Simulation summary

Compound, Symmetry, System, measured, Functional, V/N [Å3/atom]
zinc-blende cadmium(II) telluride, -, under uniaxial strain of +3% in the [001] direction, unstrained CdTe (F-43m): volume = 34.01 Å³/atom (diffraction), PBEsol+D3(BJ), 33.1
SrSn₂Sb₂, "C2/m, #12", -, -, r2SCAN+rVV10, 32.1
RbMgAgTe₂, "I4̄m2, #119", -, -, PBEsol+D3(BJ), 28.6
Zr₃Mg, "Pmmm, #47", -, -, r2SCAN-L, 22.7